Within DFT-PBEsol, orthorhombic ordered Hf0.75Ti0.25O2 (001) in Immm, orthorhombic (10.1 Å thick film) is found to have a theoretical bandgap of 1.52 eV.
Within HSE06@PBE, Na3PN2O6 in Imm2 is found to have a theoretical bandgap of 4.10 eV.
B3 aluminum phosphide was studied in PBEsol+D3(BJ), where its theoretical bandgap equals 1.40 eV. When AlP (F-43m) is measured, the band gap is 2.5 eV (sphalerite, 298 K).
Within MS2, the (110) surface of MgO in Fm-3m (15.0 Å film) is found to have a theoretical bandgap of 2.32 eV. When bulk MgO (Fm-3m) is measured, the band gap is 7.8 eV (direct).
Within DFT-PBE, orthorhombic platinum tetrafluoride (110) in Fdd2, orthorhombic (13.5 Å thick film) is found to have a theoretical bandgap of 0.00 eV.
orthorhombic ordered Ta0.5Nb0.5N (010) in Imm2, orthorhombic (7.2 Å thick film) was studied in DFT-HSE06, where its theoretical bandgap equals 0.00 eV.
Within HSE06@PBE, a two-dimensional (2D) nanosheet of trigonal WSSe in P-3m1, trigonal (2-layer-thick film) is found to have a theoretical bandgap of 1.52 eV. Experiment gives WSSe (P3m1) an optical gap of 1.84 eV (film, 1 layer, photoluminescence band centre).
zinc-blende cadmium sulfide in F-43m, cubic was studied in DFT (LDA), where its theoretical bandgap equals 0.84 eV. In experiments on it, the band gap is 2.4 eV (sphalerite).